MgCdSi2P4 (#82); r2SCAN meta-GGA; V/N 21.0 A^3/atom
MgSe (#8); r2SCAN+D3(BJ); V/N 25.9 A^3/atom
Hf3In (Pm-3n); DFT-LDA; V/N 20.3 A^3/atom
Ga3Al2Bi3Sb2 (#5), +0.8% biaxial strain in the (001) plane; r2SCAN meta-GGA; V/N 31.2 A^3/atom
SrZn5 (#216); PET-OMAD-S (machine-learned potential); V/N 18.1 A^3/atom [measured: SrZn5 (Pnma): volume 19.59 Å³/atom (diffraction)]
BaSrSe2O8 (#164); DFT (PBEsol); V/N 18.4 A^3/atom
TaCr2 (Fd-3m); LAK; V/N 14.1 A^3/atom [measured: TaCr2 (P63/mmc): volume 14.11 Å³/atom (diffraction)]
Sn (#63); GFN1-xTB (tight binding); V/N 37.2 A^3/atom [measured: Sn (I41/amd): volume 27.05 Å³/atom (diffraction)]
hexagonal Mn3Ge (#194), +2.4% biaxial strain in the (11-20) plane; r2SCAN meta-GGA; V/N 14.7 A^3/atom
Fr2CuAgO4 (#38); PBEsol+U; V/N 23.6 A^3/atom
rock-salt BaO; r2SCAN meta-GGA; V/N 21.3 A^3/atom
Na3LiH4Se4 (#1); r2SCAN meta-GGA; V/N 23.1 A^3/atom
Na2LiAlI4 (#139); PET-OMat-S (machine-learned potential); V/N 33.6 A^3/atom
Sn2Si3C4Ge (#160), at 4.5 GPa; r2SCAN+SOC; V/N 14.1 A^3/atom
TlAl3P4 (P3m1); SG4; V/N 21.7 A^3/atom
Nb4TiMo3 (#123); r2SCAN+SOC; V/N 16.9 A^3/atom
cubic Rb2Te; r2SCAN meta-GGA; V/N 52.2 A^3/atom
MgCdTe2 (#26); HSEsol; V/N 33.5 A^3/atom
LiScAlBiO6 (#146), -3% uniaxial strain along [1-100]; r2SCAN meta-GGA; V/N 10.8 A^3/atom
HfAl2Mn3 (#123); HSE06 hybrid DFT; V/N 16.8 A^3/atom
Ga2AlBN4 (R3m); r2SCAN0+SOC; V/N 9.6 A^3/atom
Rb2PdF6 (#164), at 5 GPa; r2SCAN+D3(BJ); V/N 14.1 A^3/atom [measured: Rb2PdF6 (Fm-3m) at ambient pressure: volume 17.48 Å³/atom (diffraction)]
NaO4Cl (#121); OFR2; V/N 12.8 A^3/atom [measured: NaO4Cl (Cmcm): volume 13.58 Å³/atom (diffraction)]
La5YAu4Li2 (#107); r2SCAN meta-GGA; V/N 27.4 A^3/atom